Computed values

Ga4NiCo2Y (R-3m) | r2SCAN meta-GGA | net magnetic moment: 0.00 μB/atom
VTaSi (P4/nmm) | r2SCAN meta-GGA | interband ε2 (3 eV): 19 | interband ε2 (5 eV): 8.4
V2O6As (P2_12_12_1) | r2SCAN+U shifted to the HSE06 gap | refractive index at 589 nm (along a): 2.51 | refractive index at 589 nm (along b): 2.23 | refractive index at 589 nm (along c): 2.28
AuLaAs (P6_3/mmc) | r2SCAN meta-GGA | wavelength (dip in reflectance): 560 nm | reflectance (dip in reflectance): 39 %
CaMgSi2O6 (C2/c) | r2SCAN meta-GGA | quadrupole coupling size (Mg): 17.9 MHz | highest NQR line (Mg): 5.34 MHz | field gradient Vzz (Si): -3.20 ×10²¹ V/m² | field gradient's asymmetry (Si): 0.21; vs experimental value: quadrupole coupling 2.1 MHz (for Mg, for ²⁵Mg, by magic-angle-spinning NMR, on a powder)
Nb3O (R-3c) | r2SCAN meta-GGA | resistivity times mean free path along worst axis: 19.2 ×10⁻¹⁶ Ω m²
La4PNS2 (P2/m) | HSE06 hybrid DFT | computed band gap: 0.00 eV
Tb2Co3Si5 (Ibam) | r2SCAN meta-GGA | net moment without 4f moments: 0.62 μB per formula unit | magnetisation without 4f moments: 0.049 T | spin polarisation at Fermi level percent without 4f moments: -8